{"compound": "Al2ZnSnN4", "space_group": "Pm", "method": "PET-OMAD-S (machine-learned potential)", "lowest optical phonon at the zone centre (negative if imaginary) [cm⁻¹]": 106.8}
{"compound": "orthorhombic CaMgO₁₀Ti₄", "space_group": "No. 38", "system": "+1% [001] uniaxial strain, lateral dimensions fixed", "method": "r2SCAN", "remark": "doubtful", "mean electron effective mass [m_e]": 1.37}
{"compound": "RbAuSe", "space_group": "Cmcm", "system": "+2% biaxial strain in the (001) plane", "method": "PBEsol", "lattice constant a [Å]": 6.898, "lattice constant b [Å]": 8.528, "lattice constant c [Å]": 6.677, "density [g/cm³]": 6.112, "mean distance to the nearest neighbour [Å]": 2.781, "shortest distance from Rb to its first shell of neighbours [Å]": 3.496, "observed": "RbAuSe (Cmcm): a = 6.782, b = 8.332, c = 6.744 Å (diffraction, on the paper's own axes)"}
{"compound": "monoclinic Cs₄Pd₂SeTe₃", "space_group": "No. 12", "system": "Cm ordered phase, 0% dissimilar pairs", "method": "AM05", "remark": "doubtful: it includes the strain energy of another functional's geometry", "formation energy [eV/atom]": -0.78}
{"compound": "monoclinic Au₄Cr₃Pt", "space_group": "No. 10", "method": "PBEsol", "density of states within about 0.4 eV of the Fermi level [states/eV per atom]": 0.681, "shear modulus (Hill average) [GPa]": 48.85, "Young's modulus (Hill average) [GPa]": 133.1, "largest spin moment on one atom [μB]": 3.373, "Poisson's ratio (Hill average)": 0.362, "longitudinal speed of sound in a polycrystal [km/s]": 3.847}
{"compound": "C2N2Te", "space_group": "Cmce", "method": "HSE06+D3", "computed band gap [eV]": 4.25}
{"compound": "trigonal Pt₃S₄Se₆V₂", "space_group": "No. 156", "system": "-0.75% biaxial strain parallel to (0001)", "method": "HSE06+D3(BJ)", "largest spin moment on one atom [μB]": 1.354}
{"compound": "Hg2SnSiAs4", "space_group": "C2", "method": "PBEsol", "lattice constant a [Å]": 8.480, "lattice constant b [Å]": 11.58, "lattice constant c [Å]": 5.996, "density [g/cm³]": 6.758, "mean distance to the nearest neighbour [Å]": 2.476}